| Crystal | Space group | Theory | Remark | Calculated band-gap energy [eV] | experiment |
|---|---|---|---|---|---|
| Zn₂AlO₂N | No. 36 | HSE06 | - | 3.3 | - |
| bismuth tin selenide Bi₂SnSe₄ | No. 160 | HSE06 | without spin-orbit coupling | 0.0 | - |
| ZnInAsS | No. 160 | r2SCAN | - | 0.5 | - |
| IrSb6O12 | R-3 | HSE06 | - | 1.3 | - |
| sodium indium telluride NaInTe₂ | No. 140 | DD-r2SCANH with spin-orbit coupling | - | 1.5 | - |
| VSe5 | Cmcm | r2SCAN+rVV10 | - | 0.0 | - |
| cobalt lead silicide CoPbSi | No. 216 | r2SCAN | - | 0.0 | - |
| CrB-type YSi | No. 63 | r2SCAN | - | 0.0 | band gap 0 eV (metallic, no gap) |
| strontium gallium oxide Sr₃Ga₂O₆ | No. 146 | HSE06 | - | 4.5 | - |
| Ga2AlN3 | Cmc21 | evGW0 | - | 4.6 | Ga2AlN3 (alloy, P63mc): band gap 4.09 eV (film, photoluminescence peak) |
| silver gold sulfide Ag₅Au₃S₄ | No. 1 | HSE06 | - | 1.9 | - |
| calcium manganese tantalum oxide Ca₂MnTaO₆ | No. 11 | HSE06 | - | 2.5 | - |
| barium zinc oxide BaZn₂O₃ | No. 71 | HSE06 | - | 3.2 | - |
| NdGaTe2 | P21/m | r2SCAN+rVV10 | 4f levels left out | 1.0 | - |
| barium tantalum fluoride BaTaF₇ | No. 205 | r2SCAN0 | - | 9.4 | - |
| Ba(O₂)₂ | No. 15 | HSE06 | - | 0.2 | - |